Q: What does rev-vdW-DF2 give for Ge4 S1 Se1 Te2 [No. 11]?
A: The average volume per atom is 25 Å^3/atom.

Q: What does LDA give for ε-Ag3Sn [Pmmn]?
A: The average volume per atom is 18 Å^3/atom.
Experimentally, it has a volume of 18.49 Å³/atom (diffraction).

Q: What does r2SCAN give for Ca4 Ge4 Mg3 Pb1 [No. 215]?
A: The average volume per atom is 27 Å^3/atom.

Q: What does PBEsol give for C5 Ge4 Pb1 [No. 160]?
A: The average volume per atom is 13 Å^3/atom.

Q: What does MACE-MPA-0 (machine-learned potential) give for Au1 C1 Sr2 [No. 63]?
A: The average volume per atom is 27 Å^3/atom.

Q: What does PBE give for cubic cesium lead bromide?
A: The average volume per atom is 43 Å^3/atom.
Measurements on it find a volume of 40.45 Å³/atom (diffraction).

Q: What does LDA give for CrB-type nickel monoboride?
A: The average volume per atom is 8 Å^3/atom.
In experiments on it, the volume is 8.02 Å³/atom (diffraction).

Q: What does PBEsol give for TiFe [Pm-3m]?
A: The average volume per atom is 12 Å^3/atom.
In the lab, it shows a volume of 13.18 Å³/atom (diffraction).

Q: What does PBE give for Co1 Ni2 Pt1 Si4 [No. 11]?
A: The average volume per atom is 13 Å^3/atom.

Task: estimate the GFN1-xTB (tight binding) result for ordered InAs0.25P0.75 [No. 215].
Answer: average volume per atom 27 Å^3/atom

Q: What does rigid-ion Morse (force field) give for spodumene (LiAlSi2O6)?
A: The average volume per atom is 10 Å^3/atom.
Experiment gives it a volume of 9.73 Å³/atom (297 K, diffraction).

Task: estimate the LDA result for Ge1 Ni1 Ti1 [No. 62].
Answer: average volume per atom 13 Å^3/atom